We ran HSE06@PBE on baddeleyite (ZrO₂) (at 7.5 GPa) and found that its calculated bandgap is 5.97 eV. When ZrO2 (P21/c) at ambient pressure is measured, the band gap is 5.3 eV.
We ran r2SCAN on TiHf₂ZrSi₄ (Pmm2, no. 25) (remark: doubtful: it includes the strain energy of another functional's geometry) and found that its formation energy from the elements is -0.47 eV per atom.
When Si₄Ge₃C (P4̄3m, no. 215) (+1% biaxial strain in the (111) plane) is calculated with PBEsol, the unit cell dimension a is 5.262 Å, the crystallographic density Dx is 3.902 g/cm3, the nearest-neighbor distance averaged over all atoms is 2.149 Å, the shortest center-to-vertex distance in the Ge coordination polyhedron is 2.366 Å, the longest Ge–neighbour distance in the first coordination sphere is 2.382 Å and the out-of-plane strain normal to (111) is -0.441 %.
We ran vdW-DF on BaTeSe (Fmmm) (-1% biaxial strain in the (010) plane) and found that its strain energy per atom is 1.764 meV per atom and its avg. in-plane stress (+ = tension) is -0.779 GPa.
We ran PBEsol on BaFe2SnO6 (R3) (remark: doubtful) and found that its conduction-band effective mass is 0.66 m0.
When Rh₃V (Pm3̄m, no. 221) (+2.4% uniaxial strain along [001], other dimensions held) is calculated with MACE-MPA-0 (machine-learned potential), the strain energy per atom is 9.936 meV per atom and the uniaxial normal stress (compression negative) is 9.318 GPa.
When ordered Zr₀.₅Ti₀.₅O₂ (P2₁/m, no. 11) (at 15 GPa) is calculated with rigid-ion Morse (force field) (remark: doubtful: it relaxed to a cell whose proportions differ from the given one's by over 8%), the average volume per atom is 10.6 Å3/atom.
We ran PET-OMat-S (machine-learned potential) on NiMnP (P6̄2m, no. 189) and found that its average volume per atom is 11.3 Å3/atom.
We ran LDA on GaIn₅N₆ (P31m, no. 157) (+3% uniaxial strain along [1-100]) and found that its strain energy per atom is 6.648 meV per atom and its uniaxial normal stress (compression negative) is 5.039 GPa.
When NiPd₂CoGe₄ (Pm, no. 6) (-1.5% uniaxial strain along [001]) is calculated with LDA, the longest Ni–neighbour distance in the first coordination sphere is 2.886 Å and the strain averaged over the two transverse directions is 0.557 %.
We ran PBE on Sc7InN8 (C2/m) and found that its conduction-band effective mass is 0.29 m0.
We ran HSE06@PBE on ZnCdTeSe (R3m, no. 160) and found that its calculated bandgap is 1.54 eV.
We ran PET-OMat-S (machine-learned potential) on an isolated sheet of GeBi₂Te₄ (+2% biaxial strain in its plane) and found that its strain energy per atom is 4.278 meV per atom and its avg. in-plane σ2D (tension > 0) is 1.425 N/m.
When Sr₃O₂Se (P3̄m1, no. 164) is calculated with PBEsol, the compression modulus is 70 GPa.
When GaAl4Sb5 (Cm) is calculated with PBE, the unit cell dimension a is 14.61 Å, the b lattice parameter is 4.410 Å, the c lattice constant is 10.79 Å, the crystallographic density Dx is 4.322 g/cm3, the nearest-neighbor distance averaged over all atoms is 2.696 Å and the interaxial angle β in the conventional cell is 119.6 degrees.
When AlSc₆YN₈ (Pmm2, no. 25) (+4.5% shear strain between [001] and [100]) is calculated with PBE, the nearest-neighbor distance averaged over all atoms is 2.175 Å, the shortest center-to-vertex distance in the Y coordination polyhedron is 2.282 Å and the longest Y–neighbour distance in the first coordination sphere is 2.398 Å.